DFT results

GePt2Si(1 0 0) slab (space group Pmma, orthorhombic), t_film = 7.5 Å
functional: PBEsol
remark: doubtful: it includes the strain energy of another functional's geometry
surface energy: 1.02 J/m2

CeLaMg2 (space group Fm-3m, cubic)
functional: PBEsol
remark: doubtful
density of states within about 0.2 eV of the Fermi level: 3.761 states/eV per atom
spin polarisation near the Fermi level: 69.78 %

GaAlO3 (space group Cm), neutral Ga vacancy (6-fold site), 30-atom cell, from the pure elements
functional: WC
remark: doubtful: it includes the strain energy of another functional's geometry
formation energy: 9.56 eV

Bi2Sb4Te9, ultrathin sheet
functional: LDA
electron affinity: 4.72 eV

Ti2PdZn (space group P4/mmm), (110) surface, 9.0 Å film
functional: rev-vdW-DF2
work function: 4.75 eV

AgCs2F6Na (space group I4/mmm, tetragonal)
functional: SCAN
remark: doubtful: the cell and its end members may not have kept one structure
energy of mixing from CsAgF3 and CsNaF3 in the I4/mcm structure: -169.4 meV/atom

Ge2NbSi2TaTi2 (space group Pmm2, orthorhombic)
functional: BLYP
density of states within about 0.4 eV of the Fermi level: 0.499 states/eV per atom

Zn3SSeTe (space group P3m1), (11-20) surface, 8.1 Å film
functional: PBE0@PBE
electron affinity: 2.94 eV

AlGaPSb (space group Cm, monoclinic), point defect Zn_Al, -1.5% biaxial strain in the (10-10) plane (indexed on the ordered cell), 1 in 9
functional: PBEsol
lattice constant a: 7.119 Å
lattice constant b: 4.026 Å
lattice constant c: 7.040 Å
mean distance from the doped site to its 4 nearest neighbours: 2.460 Å
change in volume per atom: -0.411 %

Al2As3Ga2Sb(11-20) slab (space group R3m, rhombohedral), t_film = 10.4 Å
functional: PBEsol
electron affinity: 4.35 eV

InGa2Al2N5 (space group Cm), neutral N vacancy (next to 3 Ga and 1 In), 30-atom cell
functional: LDA
remark: doubtful
computed widest gap near the Fermi level: 0.955 eV

Al3GaO6 (space group Cm, monoclinic), point defect P_O (site 1 of 6), substitution level 1/18
functional: PBE0@PBE
computed widest gap near the Fermi level: 2.628 eV
computed gap between filled and empty levels: 1.933 eV
net spin moment of the cell: 1 μB
largest spin moment on one atom: 0.234 μB
experiment: Al3GaO6 (alloy, R-3c): band gap = 7.88 eV (film, XPS energy-loss onset)

cubic O3W, neutral point defect V_W, 32-site supercell
functional: PBE+U
net spin moment of the cell: 6 μB
largest spin moment on one atom: 0.841 μB

orthorhombic GeN2Zn(0 1 0) slab (space group Pna21, orthorhombic), t_film = 9.6 Å
functional: PBEsol+D3
ionization energy: 6.11 eV

GeSi5 (space group P3m1, trigonal), neutral point defect V_Si (site 7 of 10), supercell of 36 atoms, under germanium-rich conditions
functional: SevenNet-0 (machine-learned potential)
formation energy: 2.29 eV

Bi2SSb2Se3Te2 (space group Cm, monoclinic)
functional: PBE+D3(BJ)
volume: 28.5 Å³/atom

Al2F8KRb (space group Cmmm, orthorhombic), neutral point defect V_F (site 3 of 3), 24-site supercell
functional: r2SCAN+rVV10
net spin moment of the cell: 1 μB
largest spin moment on one atom: 0.026 μB

Fe2Co (space group Cmme), (110) surface, 3.5 Å film
functional: PBE
surface energy: 2.46 J/m2

Ga2SeTe (space group R3m, rhombohedral), ultrathin sheet, 2 monolayers
functional: PBEsol+D3
remark: doubtful
electron affinity: 4.43 eV

Ge2SiC (space group Cm), neutral C vacancy (site 1 of 2), 32-atom cell, from the pure elements
functional: PBEsol
formation energy: 0.45 eV

NaO4TiW (space group P3m1, trigonal)
functional: optB86b-vdW
density of states within about 0.2 eV of the Fermi level: 0.442 states/eV per atom
spin polarisation near the Fermi level: 40.04 %
largest spin moment on one atom: 0.565 μB

GaRu3 (space group P63/mmc, hexagonal), neutral point defect V_Ga, supercell of 24 atoms, under gallium-rich conditions
functional: PET-MAD-S 1.6 (machine-learned potential)
formation energy: 2.69 eV

Ga2InSSe2 (space group Cm, monoclinic), ultrathin sheet, 2 monolayers
functional: LDA
computed smallest direct gap: 1.318 eV

willemite-II Si3N4 (space group I-43d), S substituting for N, 1 in 16
functional: PBE
lattice constant a: 6.608 Å
mean distance from the doped site to its 3 nearest neighbours: 2.140 Å
change in volume per atom: 4.647 %

CoGePt2Si2Ti3 (space group Amm2, orthorhombic)
functional: PBEsol
remark: doubtful: the average over energy may be far from the value at the Fermi level itself, and can even change the other way
density of states within about 0.4 eV of the Fermi level: 0.727 states/eV per atom

delta′-NNb, point defect Cl_N, substitution level 1/18
functional: optB88-vdW
remark: doubtful: it includes the strain energy of another functional's geometry
substitution energy: 5.56 eV

SnPtS4 (space group P2/m), sheet, 1 layer
functional: PBEsol
computed band gap: 1.24 eV

CdZn2S3 (space group I-4m2), (100) surface, 5.9 Å film
functional: HSE06@PBE
computed band gap: 2.97 eV

Co2Fe3Pt(1 1 0) slab (space group P4/mmm, tetragonal), t_film = 7.8 Å
functional: LDA
density of states within about 0.2 eV of the Fermi level: 0.920 states/eV per atom
spin polarisation near the Fermi level: -59.74 %
largest spin moment on one atom: 3.026 μB

delta-NW (space group P-6m2, hexagonal), point defect O_N, biaxial ε∥ = +0.8% on (0001), 25% O
functional: revPBE
density of states within about 0.4 eV of the Fermi level: 0.480 states/eV per atom

Al2LuO6Y (space group Imm2, orthorhombic), point defect Hf_Lu, substitution level 1/4
functional: PBE
lattice constant a: 5.262 Å
lattice constant b: 7.443 Å
lattice constant c: 5.257 Å
mean distance from the doped site to its 5 nearest neighbours: 2.195 Å
change in volume per atom: -0.233 %

BiSbSeTe2 (space group C2/m, monoclinic), ultrathin sheet, 1-layer
functional: r2SCAN+D3(BJ)
cleavage energy: 0.32 J/m2